How well do first-principles methods describe enargite-type Cu3PSe4?

Volume: measured: 20.45 Å³/atom (diffraction); 20.39 Å³/atom (diffraction) | calculated: AM05 20.79 Å³/atom; SevenNet-l3i5 (machine-learned potential) 20.99 Å³/atom; r²SCAN+D3 20 Å³/atom; PET-OMAD-S (machine-learned potential) 19.92 Å³/atom; PBE 21.07 Å³/atom; HSE06 20.8 Å³/atom; r²SCAN+rVV10 20.1 Å³/atom; r²SCAN 20.39 Å³/atom; PET-OMat-S (machine-learned potential) 21 Å³/atom; PBE0 20.75 Å³/atom; OFR2 20.11 Å³/atom; PBEsol 20.01 Å³/atom
Band gap: measured: 1.35 eV (optical band gap); 1.4 eV (powder, 295 K, diffuse reflectance) | calculated: r²SCAN+rVV10 0.36 eV; PBE0-1/3 2.42 eV; mBJ 0.61 eV; PBE 0.00 eV; HSE06 with spin-orbit coupling 1.02 eV; PBE0 1.96 eV; r²SCAN 0.34 eV; PBEsol+D3(BJ) 0.17 eV; AM05 0.00 eV; HSE06 1.09 eV; LDA 0.00 eV; TASK 0.68 eV; PBEsol 0.00 eV; HSEsol 1.07 eV